Simulation summary

Sc<sub>3</sub>AlN<sub>4</sub> [R-3m], uniaxial [11-20] strain of +2% / DFT (r2SCAN) / theoretical band gap 0.57 eV
Cr<sub>2</sub>SSe [P3m1], in the Mn<sub>2</sub>SSe lattice / PW91 / theoretical band gap 0.00 eV
β-BiI / r2SCAN+D4 / theoretical band gap 0.98 eV [observed: band gap = 0.12 eV (at 316 K, by angle-resolved photoemission, on a single crystal)]
Cd<sub>2</sub>BeS<sub>2</sub>Se [P3m1] / DFT-PBE / theoretical band gap 0.89 eV
TlBiSeTe [R3m] / GW (G0W0 from PBE) / theoretical band gap 0.47 eV
Ga<sub>3</sub>P<sub>2</sub>As [Cc], in the In<sub>3</sub>P<sub>2</sub>As lattice / DFT-PBE / theoretical band gap 0.00 eV
α-WO<sub>3</sub> [P4/nmm], (100) plane strained biaxially by -1.5% / PBE0@PBE / theoretical band gap 2.82 eV [observed: unstrained WO3 (P21/c): band gap = 2.75 eV (crystalline)]
Ga<sub>2</sub>AlN<sub>3</sub> [Immm], uniaxial [100] strain of -3% / GW (G0W0 from PBE) / theoretical band gap 2.34 eV [observed: Ga2AlN3 (alloy, P63mc): band gap = 4.09 eV (film, photoluminescence peak)]
Mo<sub>4</sub>SSe<sub>7</sub> [Pm], uniaxial [100] strain of -1% / PBE0@PBE / theoretical band gap 2.01 eV
HfZrO<sub>4</sub> [P-4m2] / GW (G0W0 from PBE) / theoretical band gap 5.91 eV
ZnLa<sub>4</sub>HgSe<sub>8</sub> [I-4], (001) plane strained biaxially by +2% / r2SCAN0 / theoretical band gap 3.17 eV
Ba4PbSn5O15 [P4/mmm], -1% biaxial strain in the (001) plane / DFT-PBE / theoretical band gap 0.63 eV
2H-BaCoO<sub>3</sub>, (0001) plane strained biaxially by +1% / DFT-PBEsol / theoretical band gap 0.00 eV
InGaSeTe [P-6m2], external pressure of 1 GPa / r2SCAN+D4 (remark: doubtful: the gap is so narrow that the bands may be crossed or inverted) / theoretical band gap 0.14 eV
PbTiO3 [Pm-3m], on the lattice of PbHfO3 / PBE0 / theoretical band gap 3.55 eV
NbTiMo<sub>2</sub>Te<sub>8</sub> [Pmm2] / rVV10 / theoretical band gap 0.00 eV
ZrRuGe2Si2 [C2], -3% uniaxial strain along [010] / DFT (r2SCAN) / theoretical band gap 0.00 eV
AuZnH<sub>2</sub> [P4/mmm] / DFT-PBEsol / theoretical band gap 0.00 eV
ilmenite-type MgSiO<sub>3</sub> / DFT-PBEsol / theoretical band gap 6.02 eV [observed: MgSiO3 (enstatite, Pbca): band gap = 8.8 eV (300 K, normal-incidence specular reflectance)]
Sr2HfZrO6 [Pmna] / PBE0@PBE / theoretical band gap 6.28 eV
GeSiO<sub>4</sub> [Cmmm], (001) plane strained biaxially by +1.5% / HSE06@PBE / theoretical band gap 4.84 eV
VOBr, sheet / r2SCAN+rVV10 / theoretical band gap 0.24 eV
CsGeBr<sub>2</sub>I [Amm2] / HSE06@PBE / theoretical band gap 1.31 eV
Mg5ZnO6 [P2/m] / MS2 / theoretical band gap 3.63 eV
rock salt AgF, (110) plane strained biaxially by +1% / AM05 / theoretical band gap 0.00 eV [observed: unstrained AgF (Fm-3m): band gap = 2.8 eV (4.8 K)]
cubic Y<sub>2</sub>O<sub>3</sub> [Ia-3], external pressure of 4 GPa / DFT-PBE / theoretical band gap 4.36 eV [observed: Y2O3 (Ia-3) at ambient pressure: band gap = 5.6 eV (approximate)]
Co<sub>6</sub>HfZr<sub>2</sub>Si<sub>6</sub> [C2/m], under uniaxial strain of +1.5% in the [100] direction, other dimensions fixed / DFT (LDA) / theoretical band gap 0.00 eV
BiSbSe<sub>2</sub>Te [P2/m] / GW (G0W0 from PBE) / theoretical band gap 0.52 eV [observed: BiSbSe2Te (phase not stated): band gap = 0.3 eV (single crystal, approximate, bulk gap of topological insulator)]
scheelite-type NaO<sub>4</sub>I [I4<sub>1</sub>/a], (001) plane strained biaxially by -1.5% / HSE06@PBE / theoretical band gap 3.93 eV
Al<sub>3</sub>P<sub>2</sub>As [P3m1], uniaxial [0001] strain of -1.5% / GW (G0W0 from PBE) / theoretical band gap 2.00 eV
wurtzite GaAs [P6<sub>3</sub>mc] / hybrid DFT (HSE06) / theoretical band gap 1.17 eV [observed: GaAs (phase not stated): band gap = 1.42 eV (crystalline material)]
Ca<sub>2</sub>MgWO<sub>6</sub> [Fm-3m] / DFT (r2SCAN) / theoretical band gap 3.25 eV